hybrid DFT (HSE06) gives Ge4STe3 [#6] (uniaxial [001] strain of +2%) (remark: doubtful: the step to a band edge, which was taken from another method's bands, may not hold here) a computed band-gap energy of 0.61 eV.
DFT (PBE) gives LaCoO3 (lanthanum cobaltate) [#74] (ferromagnetic) a computed band-gap energy of 0.00 eV. In experiments on LaCoO3 (R-3c), the band gap is 0.3 eV (at an unstated temperature, by optical conductivity).
DFT (PBE) gives Al3In2P5 [#44] a computed band-gap energy of 1.28 eV.
optB88-vdW gives HfZrO4 (hafnium zirconate) [#119] (applied [110]–[001] shear of +4.5%) a computed band-gap energy of 3.92 eV.
DFT (LDA) predicts that AlHf [#187] (in the TiAl lattice) has a computed band-gap energy of 0.00 eV.
DFT (PBEsol) predicts that TcOsO6 [#123] (P = 4 GPa) has a computed band-gap energy of 0.00 eV.
GW (G0W0@PBE) gives Pb2ZrTiO6 [P4mm] (-3% uniaxial strain along [110]) a computed band-gap energy of 3.06 eV.
GW (G0W0@PBE) predicts that Ge2SSe [#31] (applied [100]–[001] shear of +1.2%) has a computed band-gap energy of 1.36 eV. As measured, unstrained Ge2SSe (alloy, Pnma) has a band gap of 1.38 eV (polarised absorption and photoreflectance).
PW91 predicts that MoNb [#65] has a computed band-gap energy of 0.00 eV.
rVV10 gives Sn5C4Ge [#156] a computed band-gap energy of 0.00 eV.
optB88-vdW predicts that an atomically thin sheet of Ni2SeTe has a computed band-gap energy of 0.00 eV.
HSE06@PBE predicts that Mo4Se5Te3 [#156] has a computed band-gap energy of 0.72 eV.
optB88-vdW predicts that Cu6SnGe [Pmm2] has a computed band-gap energy of 0.00 eV.
PBE+D3(BJ) gives β-GaSe [P63/mmc] a computed band-gap energy of 0.85 eV. Experimentally, it has a band gap of 1.94 eV (photoconductivity onset).
DFT (PBEsol) predicts that hexagonal yttrium monoaluminate [#194] has a computed band-gap energy of 3.47 eV.
PBE+D3 gives PbSn2C3 [P3m1] a computed band-gap energy of 0.76 eV.